First-principles data

DFT-r2SCAN gives ordered Hf0.5Zr0.5O2 (space group Pc, monoclinic) (+1% uniaxial strain along [100], other dimensions held) a calculated minimum direct band gap of 4.378 eV. MACE-MPA-0 (machine-learned potential) predicts that Ni2MnGa (space group Fm-3m) (+1.5% biaxial strain in the (111) plane) has a cell volume per atom of 12.6 Å^3/atom. DFT (LDA) predicts that cubic strontium zirconium trioxide has a cell volume per atom of 13.8 Å^3/atom. When SrZrO3 (Pnma) is measured, the volume is 13.79 Å³/atom (diffraction). DFT-PBEsol gives Ti4Cu5Ni (space group P4/mmm, tetragonal) a mass per unit volume of 7.063 g/cc, an average nearest-neighbor distance of 2.565 Å, a lattice parameter along the a axis of 3.067 Å, a lattice parameter c of 14.20 Å and a mean Cu-site bond distance (CN = 14) of 2.764 Å. DFT-r2SCAN predicts that Hf3SnO8 (space group P-4m2) (at 6 GPa) has a directionally averaged hole effective mass (harmonic mean) of 1.544 m_e. PBEsol+D3(BJ) gives disodium peroxide (space group Pm-3m, cubic) (remark: doubtful: it includes the strain energy of another functional's geometry) an E − E(P-62m) of 467.0 meV per atom. DFT-PBE predicts that Ti6Co7Al16 (space group Fm-3m) has a magnetic moment per atom of 0.00 μB per atom. DFT-PBEsol gives SnSi3 (space group R3m) (+0.5% uniaxial strain along [11-20]) a min. optical phonon freq. at Γ (imag. as negative) of 72.96 1/cm. DFT-PBEsol gives PdNiCo2Sn4 (space group P-3m1) an enthalpy of formation of -0.26 eV atom⁻¹. PBE+D3(BJ) gives TiSn2S3Se3 (space group P3m1) an enthalpy of formation of -0.68 eV atom⁻¹. DFT-PBEsol predicts that Al3Zn (space group Pm-3m, cubic) has a calculated energy gap of 0.00 eV. HSEsol predicts that Sc5InN6 (space group Cmmm, orthorhombic) (+2% biaxial strain in the (100) plane) has a calculated energy gap of 1.38 eV. DFT-PBEsol gives trisilver arsenide (space group P6_3cm, hexagonal) (+4.5% biaxial strain in the (0001) plane, other dimensions held) a density of states within about 0.4 eV of the Fermi energy of 0.240 states/eV per atom, an E(ε) − E(0) of 40.74 meV per atom and an average in-plane normal stress (+ tensile, − compressive) of 7.154 GPa. PET-OMAD-S+D3(BJ) (machine-learned potential) predicts that ZrPtSe4 (space group P2/m) has a bulk modulus B of 49 GPa. DFT-PBE gives HgIn (space group R-3m, rhombohedral) (-2.25% biaxial strain in the (0001) plane) a lattice parameter along the a axis of 3.600 Å, a lattice parameter c of 14.41 Å, a mass per unit volume of 9.714 g/cc, an average nearest-neighbor distance of 3.177 Å, a smallest first-neighbour distance of indium of 3.177 Å and a longest In–X distance (X = first-shell neighbor) of 3.177 Å. Measurements on unstrained HgIn (R-3m) find a = 3.576, c = 13.068 Å (diffraction). DFT-PBEsol gives HfGe2SiO8 (space group Pm, monoclinic) (-1.6% biaxial strain in the (001) plane) a cell volume per atom of 9.6 Å^3/atom. rev-vdW-DF2 gives MoSTe (space group R3m, rhombohedral) (-1.6% biaxial strain in the (0001) plane) an E(ε) − E(0) of 7.272 meV per atom and an average in-plane normal stress (+ tensile, − compressive) of -3.392 GPa. PET-OMat-S (machine-learned potential) predicts that CoNiSi4 (space group P4/nmm, tetragonal) has a cell volume per atom of 13.0 Å^3/atom. DFT-PBEsol gives rock-salt SiC (space group Fm-3m) a mass per unit volume of 4.029 g/cc, an average nearest-neighbor distance of 2.022 Å, a lattice parameter along the a axis of 4.043 Å and a shortest distance between silicon and a neighbouring atom of 2.022 Å. Experiment gives SiC (α, P63mc) a density of 3.214 g/cm³. DFT-PBE gives SrTi2HfO6 (space group R32, rhombohedral) (at 1.5 GPa) a magnetic moment per atom of 0.15 μB per atom. DFT-PBEsol predicts that WNb2C3 (space group P-3m1) (+2% biaxial strain in the (0001) plane) has a density of states within about 0.2 eV of the Fermi energy of 0.417 states/eV per atom. MACE-MPA-0 (machine-learned potential) predicts that K3MoBr6 (space group Fm-3m) has a cell volume per atom of 37.2 Å^3/atom. MACE-MPA-0 (machine-learned potential) gives Al4As3Sb (space group Cm) (remark: without LO-TO splitting) a highest-frequency Γ mode without LO–TO splitting of 328 1/cm. PET-MAD-S 1.6 (machine-learned potential) predicts that GaAl2As3 (space group I-4m2, tetragonal) (-1% uniaxial strain along [001]) has a cell volume per atom of 22.8 Å^3/atom.